Calculated properties

Calculations on SnW3Mn2 (Cmmm) with PBEsol+SOC yield a calculated band gap of 0.00 eV. Calculations on GaCuLa (P63/mmc) with HSE06 (remark: doubtful: it includes the strain energy of another functional's geometry) yield a formation energy of -0.46 eV/atom. Calculations on Ca3GeO5 (P-43m) with AK13 (remark: doubtful) yield a hole mass (harmonic mean over directions) of 2.166 m_e. With PBEsol, we obtain for Mg2PN3 (Cmc21) (+2.4% biaxial strain in the (100) plane, other dimensions held) a calculated band gap of 3.24 eV. Experimentally, unstrained Mg2PN3 (Cmc21) has a band gap of 5.0 eV (powder, diffuse reflectance). With MACE-MPA-0 (machine-learned potential), we obtain for FeCo3Pd (Imm2) a formation energy of 0.05 eV/atom. Calculations on Ir2NiCu2Al5 (Cm) (-1.5% biaxial strain in the (010) plane) with PBEsol yield a density of states within about 0.2 eV of the Fermi level of 0.388 states/eV per atom, an energy relative to the unstrained cell of 6.235 meV/atom and a mean in-plane stress, positive in tension of -4.851 GPa. Calculations on Ga3In2Sb5 (Cm) with vdW-DF2 yield a formation energy of -0.15 eV/atom. Calculations on LiMgPdSn-type AlCoFeTi with r²SCAN yield a Poisson's ratio (Hill average) of 0.210, a longitudinal speed of sound in a polycrystal of 7.841 km/s, a transverse speed of sound in a polycrystal of 4.749 km/s and an elastic Debye temperature of 683.4 K. Calculations on murdochite-type MnMg6O8 with PBEsol yield a formation energy of -2.65 eV/atom. Calculations on Lu2CaO4 (Fd-3m) with r²SCAN yield a volume of 15.0 Å³/atom. Experimentally, Lu2CaO4 (Pnma) has a volume of 13.29 Å³/atom (diffraction). With r2SCAN+D3(BJ), we obtain for Mo2VS4Se2 (P3m1) a magnetic moment of 0.11 μB/atom. With LDA (VWN), we obtain for VWHf2C4 (R-3m) a density of states within about 0.2 eV of the Fermi level of 0.377 states/eV per atom. Calculations on rhombohedral sulphur (biaxially strained by -2.25% in the (11-20) plane, cell otherwise fixed) with DD-r2SCANH yield an onset of strong absorption (10 per μm) of 4.726 eV, a reflectance at 589 nm of 16.62 %, a refractive index at 589 nm of 2.377, an extinction coefficient at 589 nm of 0.000, a refractive index at 193 nm of 2.428 and an extinction coefficient at 193 nm of 1.574. In the lab, unstrained S (Fddd) shows a refractive index of 2.038 (native sulphur). Calculations on Mg6FeGe2 (P-62m) (ε_biax = -1.5% in the (11-20) plane) with r²SCAN yield a density of states within about 0.2 eV of the Fermi level of 0.383 states/eV per atom, a spin polarisation near the Fermi level of -17.13 %, a largest spin moment on one atom of 2.728 μB and a mean in-plane stress, positive in tension of -2.162 GPa. Calculations on InLuH4F2 (I4/mmm) with HSE12s yield a calculated smallest direct gap of 4.405 eV. With r2SCAN+D3(BJ), we obtain for C2H10N2O5 (P21212) (biaxially strained by +2.4% in the (100) plane, cell otherwise fixed) an energy relative to the unstrained cell of 1.986 meV/atom and a mean in-plane stress, positive in tension of 1.587 GPa.